{"compound": "cubic Cl3Mo", "space_group": "Pm-3m, #221", "system": "external pressure of 1 GPa", "method": "PBEsol", "remark": "doubtful", "extinction coefficient at 193 nm": 1.017}
{"compound": "L10 CoPt", "space_group": "P4/mmm", "system": "+1% uniaxial strain along [001]", "method": "HSE06", "density of states within about 0.2 eV of the Fermi level [states/eV per atom]": 0.423, "spin polarisation near the Fermi level [%]": -45.59, "largest spin moment on one atom [μB]": 2.355, "experiment": "CoPt (P4/mmm): ordered moment 1.7 μB (for Co, on a powder)"}
{"compound": "tetragonal Rh3W", "space_group": "I4/mmm, #139", "method": "r2SCAN", "volume [Å³/atom]": 14.1, "experiment": "Rh3W (P63/mmc): volume 14.00 Å³/atom (diffraction)"}
{"compound": "tetragonal CrRhTi2", "space_group": "P4/mmm, #123", "method": "LDA", "density of states within about 0.2 eV of the Fermi level [states/eV per atom]": 0.781, "mean Fermi velocity [10⁵ m/s]": 3.130}
{"compound": "trigonal Ca2CuO8PbSi2", "space_group": "P-3m1, #164", "system": "using the BaCa2CuSi2O8 cell parameters", "method": "BLYP", "theoretical band gap [eV]": 0.00}
{"compound": "triclinic C4H8N3O4P", "space_group": "P1, #1", "system": "external pressure of 1.5 GPa", "method": "r2SCAN+D3(BJ)", "remark": "doubtful", "electron effective mass [m_e]": 2.50}
{"compound": "21R-CSi", "system": "external pressure of 8 GPa", "method": "PBEsol", "electron effective mass [m_e]": 0.49, "experiment": "CSi (α, wurtzite, P63mc) at ambient pressure: electron mass 0.6 m_e"}
{"compound": "hexagonal K2Pd", "space_group": "P6/mmm, #191", "method": "PET-OMAD-S (machine-learned potential)", "bulk modulus [GPa]": 13}
{"compound": "monoclinic Ba6SSe3Te2", "space_group": "C2/m, #12", "system": "-0.8% (100) biaxial strain", "method": "PET-OMat-S+D3(BJ) (machine-learned potential)", "energy relative to the unstrained cell [meV/atom]": 1.475, "mean in-plane stress, positive in tension [GPa]": -0.806}
{"compound": "monoclinic Br2Ca2HgO2", "space_group": "C2/m, #12", "method": "DD-RSH-CAM", "theoretical band gap [eV]": 5.13}
{"compound": "HfTi2Zn2Al2", "space_group": "C2/m", "system": "+2.25% biaxial strain in the (001) plane", "method": "r2SCAN", "lattice constant a [Å]": 8.555, "lattice constant b [Å]": 5.969, "lattice constant c [Å]": 9.440, "density [g/cm³]": 6.491, "mean distance to the nearest neighbour [Å]": 2.654, "shortest distance from Ti to its first shell of neighbours [Å]": 2.782}
{"compound": "Pb2Zn3S5", "space_group": "R3m", "system": "at 1.5 GPa", "method": "PBEsol", "volume [Å³/atom]": 23.4}
{"compound": "orthorhombic Cu3Ni2", "space_group": "Immm, #71", "system": "(100)-plane biaxial strain: +2%, cell clamped out of plane", "method": "SCAN+rVV10", "density of states within about 0.2 eV of the Fermi level [states/eV per atom]": 0.876, "largest spin moment on one atom [μB]": 0.513}
{"compound": "cinnabar-type HgSe", "system": "+2.4% [11-20]/[1-100] shear strain", "method": "DD-r2SCANH", "theoretical band gap [eV]": 1.42, "experiment": "unstrained HgSe (F-43m): band gap 0.0 eV (zero-gap material)"}
{"compound": "COS", "space_group": "R3m", "system": "at 1 GPa", "method": "HSE06+D3", "lowest optical phonon at the zone centre (negative if imaginary) [cm⁻¹]": 110.6}
{"compound": "triclinic C18H10Cl2O2S2", "space_group": "P-1, #2", "method": "r2SCANh", "theoretical band gap [eV]": 2.01, "experiment": "optical gap 2.08 eV (295 K, optical spectroscopy)"}
{"compound": "rhombohedral F2La2OSe", "space_group": "R-3m, #166", "method": "SevenNet-0 (machine-learned potential)", "volume [Å³/atom]": 18.8}
{"compound": "monoclinic Cu2Pd2Sn", "space_group": "C2/m, #12", "system": "+3% (001) biaxial strain", "method": "r2SCAN", "density of states within about 0.2 eV of the Fermi level [states/eV per atom]": 0.375, "energy relative to the unstrained cell [meV/atom]": 6.976, "mean in-plane stress, positive in tension [GPa]": 2.972}
{"compound": "orthorhombic Ba2HfSSeTe2", "space_group": "Immm, #71", "system": "+0.8% (010) biaxial strain", "method": "GLLB-SC", "theoretical smallest direct gap [eV]": 0.965}
{"compound": "TaW2Pt", "space_group": "Fm-3m", "method": "RPA@PBEsol", "remark": "doubtful: it includes the strain energy of another functional's geometry", "formation energy [eV/atom]": 0.20}
{"compound": "hexagonal Ag3Cu3La2Sr", "space_group": "P-62m, #189", "method": "WC", "remark": "doubtful: it includes the strain energy of another functional's geometry", "formation energy [eV/atom]": -0.13}
{"compound": "Li3Ge", "space_group": "Fm-3m", "method": "PBEsol", "density of states within about 0.2 eV of the Fermi level [states/eV per atom]": 0.326, "mean Fermi velocity [10⁵ m/s]": 7.668}
{"compound": "monoclinic FLa2NTe", "space_group": "C2/m, #12", "method": "PET-MAD-S 1.6 (machine-learned potential)", "volume [Å³/atom]": 23.5}
{"compound": "tetragonal Al4MgPd5", "space_group": "P4/mmm, #123", "system": "-1% (100) biaxial strain", "method": "OFR2", "remark": "doubtful", "energy relative to the unstrained cell [meV/atom]": 1.186}
{"compound": "Cu2HgSiS4", "space_group": "I-42m", "system": "at 2 GPa", "method": "OFR2", "theoretical band gap [eV]": 0.57}
{"compound": "POF", "space_group": "P21", "system": "+3.6% uniaxial strain along [001], other dimensions held", "method": "HSE06+D3", "mean distance to the nearest neighbour [Å]": 1.593, "shortest distance from O to its first shell of neighbours [Å]": 1.606, "longest distance from O to its first shell of neighbours [Å]": 1.643}
{"compound": "tetragonal NbO6Pb2Sn", "space_group": "P4/mmm, #123", "method": "SevenNet-l3i5 (machine-learned potential)", "volume [Å³/atom]": 14.0}
{"compound": "hexagonal Na6S4Sn", "space_group": "P6_3mc, #186", "method": "r2SCAN", "formation energy [eV/atom]": -1.03}
{"compound": "monoclinic Al5Co2Ru3", "space_group": "P2/m, #10", "method": "LDA", "remark": "doubtful: it includes the strain energy of another functional's geometry", "formation energy [eV/atom]": -0.63}
{"compound": "cubic PdSe2", "space_group": "Pa-3, #205", "method": "rVV10", "density of states within about 0.4 eV of the Fermi level [states/eV per atom]": 0.589, "shear modulus (Hill average) [GPa]": 16.99, "Young's modulus (Hill average) [GPa]": 47.69, "energy relative to the octahedral (1T) structure [meV/atom]": 21.37, "Poisson's ratio (Hill average)": 0.404, "longitudinal speed of sound in a polycrystal [km/s]": 3.903}
{"compound": "Ag3NbSeTe3", "space_group": "Ima2", "method": "PBEsol", "formation energy [eV/atom]": -0.25}
{"compound": "Cu2MoBr6", "space_group": "R-3", "method": "r2SCAN+rVV10", "magnetic moment [μB/atom]": 0.22}